Simulation summary

Q: What does r2SCAN+rVV10+SOC give for Cs<sub>2</sub>HgGeSe<sub>4</sub> in I-42m, tetragonal?
A: The average volume per atom is 31.9 A^3/atom.

Q: What does r2SCAN-L give for Sc<sub>2</sub>Al<sub>3</sub> in P4/m, tetragonal?
A: The average volume per atom is 18.4 A^3/atom.

Task: estimate the r2SCAN result for Sn<sub>3</sub>Si<sub>6</sub>C in Imm2, orthorhombic.
Answer: average volume per atom 21.8 A^3/atom

Task: estimate the optPBE-vdW result for Cd<sub>3</sub>Zn<sub>2</sub>Se<sub>4</sub>Te in Imm2, orthorhombic.
Answer: average volume per atom 28.6 A^3/atom

Task: estimate the HSE06 result for Co<sub>2</sub>In<sub>2</sub>Ge in P-3m1, trigonal.
Answer: average volume per atom 15.7 A^3/atom

Q: What does vdW-DF2 give for Al<sub>2</sub>NP in P3m1, trigonal (under biaxial strain of -0.5% in the (0001) plane)?
A: The average volume per atom is 15.8 A^3/atom.

Task: estimate the vdW-DF3-opt1 result for MgCu<sub>3</sub>B in Pm-3m, cubic.
Answer: average volume per atom 12.3 A^3/atom

Task: estimate the r2SCAN result for CsLi<sub>2</sub>As in Pmmn, orthorhombic.
Answer: average volume per atom 26.9 A^3/atom

Q: What does GFN1-xTB (tight binding) give for AlGa<sub>3</sub>P<sub>3</sub>Sb in P3m1, trigonal?
A: The average volume per atom is 23.6 A^3/atom.

Q: What does r2SCAN+SOC give for LaPd<sub>4</sub>In<sub>2</sub> in I4/mmm, tetragonal?
A: The average volume per atom is 19.3 A^3/atom.

Q: What does r2SCAN+SOC give for NbVRuC in P-6m2?
A: The average volume per atom is 12.6 A^3/atom.

Task: estimate the GFN1-xTB (tight binding) result for alpha-Sn in Fd-3m, cubic.
Answer: average volume per atom 34.4 A^3/atom
Measurements on Sn (Fd-3m) find a volume of 34.19 Å³/atom (diffraction).

Task: estimate the r2SCAN+SOC result for Mo<sub>4</sub>Al<sub>3</sub>Pt in Cmm2, orthorhombic.
Answer: average volume per atom 15.2 A^3/atom

Task: estimate the SCAN+rVV10 result for Tl<sub>2</sub>MgGeS<sub>4</sub> in I-42m, tetragonal.
Answer: average volume per atom 23.9 A^3/atom

Task: estimate the MACE-MPA-0+D3(BJ) (machine-learned potential) result for Ga<sub>3</sub>NP<sub>2</sub> in Imm2, orthorhombic.
Answer: average volume per atom 16.8 A^3/atom

Task: estimate the r2SCAN result for Hf2CS MAX phase in P63/mmc.
Answer: average volume per atom 14.9 A^3/atom